Computed values

[r2SCAN+SOC] La6GeTe3S2 (C2/m, #12), +2.4% uniaxial strain parallel to [010]: N(E) within ~0.4 eV of E_F = 0.471 states/eV per atom
[DFT (PBEsol)] Zn2Ta2C (R-3m, #166): cell volume per atom = 14.3 A^3/atom
[hybrid DFT (HSE06)] Ti3SiB (Cmcm, #63), at p = 4 GPa: cell volume per atom = 13.7 A^3/atom
[hybrid DFT (HSE06)] BN (P-6m2, #187), under uniaxial strain of +3% in the [1-100] direction, other dimensions fixed: calculated E_gap = 5.51 eV; vs experiment: unstrained BN (P-6m2): optical gap = 6.04 eV (deep-UV cryogenic micro-photoluminescence of the exciton)
[r2SCAN+D3(BJ)] C2H8CdI2N4Se2 (P21/c, #14): calculated E_gap = 3.40 eV
[DFT (r2SCAN)] Ti3Ca4O10 (I4/mmm, #139): cell volume per atom = 11.9 A^3/atom
[DFT (r2SCAN)] NaGaTe2 (R-3m): N(E) within ~0.2 eV of E_F = 0.216 states/eV per atom, ⟨v_F⟩ = 4.024 10⁵ m/s
[hybrid DFT (HSE06)] CuTa (Pm-3m, #221): N(E) within ~0.2 eV of E_F = 0.232 states/eV per atom